ThOI₂ (space group Cm) was studied in MACE-MPA-0+D3(BJ) (machine-learned potential), where its volume equals 28.4 Å³/atom. CsLaSeTe (space group R3m) was studied in LDA, where its electron effective mass equals 0.50 m_e. Within PBEsol+D3(BJ), BeZn₄Se₅ (space group I-4) is found to have an electron effective mass of 0.12 m_e. BaMgCu₂Al₂ (space group P-3m1) was studied in PBEsol, where its volume equals 21.0 Å³/atom. As measured, unstrained ZnO (zinc blende, F-43m) has a band gap of 3.27 eV. Within PBEsol, zinc-blende ZnO (+1.5% [001] uniaxial strain) is found to have a calculated band gap of 0.59 eV. fluorite-type AuIn₂ (+0.5% biaxial strain parallel to (110)) was studied in r2SCAN, where its density of states within about 0.2 eV of the Fermi level equals 0.332 states/eV per atom, its mean Fermi velocity equals 12.10 10⁵ m/s, its energy relative to the unstrained cell equals 0.137 meV/atom and its mean in-plane stress, positive in tension equals 0.342 GPa. ScHfGa₆ (space group P4/mmm) was studied in SOGGA (remark: doubtful), where its density of states within about 0.2 eV of the Fermi level equals 0.243 states/eV per atom. Experimentally, AgNCO (R-3) has a volume of 16.27 Å³/atom (diffraction). Within PET-OMat-S+D3(BJ) (machine-learned potential), trigonal silver fulminate (AgNCO) (space group R-3) is found to have a volume of 16.8 Å³/atom. Ag₅AuIn₂ (space group I4/mmm) was studied in optB88-vdW, where its volume equals 18.9 Å³/atom. SrCaC₄N₄S₄ (space group C2) was studied in AK13 (remark: doubtful), where its electron effective mass equals 5.25 m_e. Within r2SCAN, TiMo₅ (space group P4/mmm) is found to have a volume of 15.7 Å³/atom. In experiments on unstrained Si (diamond, Fd-3m), the highest zone-centre phonon is 520.2 cm⁻¹ (single crystal, 298 K, Raman scattering). silicon (space group Ia-3) (-1.2% [111] uniaxial strain) was studied in r2SCAN (remark: without LO-TO splitting), where its highest zone-center phonon equals 461 cm-1.